Calculated properties

formula, space group, theory, result, experiment
orthorhombic BaSrSiO₄, P2₁2₁2₁, HSE06, computed least direct gap 6.62 eV; computed band gap with spin-orbit coupling 6.62 eV, -
rhombohedral InGaS₃, R3m, HSE06, computed least direct gap 2.04 eV, InGaS3 (P61): band gap = 2.73 eV (imaging spectroscopic ellipsometry)
orthorhombic NaSr₂I₅, Pbam, HSE06+D3, computed least direct gap 3.77 eV; density 4.91 g/cm³, -
orthorhombic Be₂SbI, Pna2₁, HSE06, computed least direct gap 2.60 eV, -